Compound; Space group; Theory; Result; experiment
Ni3Sn intermetallic; I4/mmm; SOGGA; mean atomic volume 12 Å3/atom; Ni3Sn (Fm-3m): volume = 13.37 Å³/atom (diffraction)
Ca2BiSbO6; R-3; MACE-MPA-0 (machine-learned potential); "Hill shear modulus 57.17 GPa; isotropic Young's modulus in the Voigt–Reuss–Hill (VRH) scheme 148.0 GPa; c11 222.8 GPa; c12 104.7 GPa; c13 69.38 GPa; c33 166.9 GPa"; -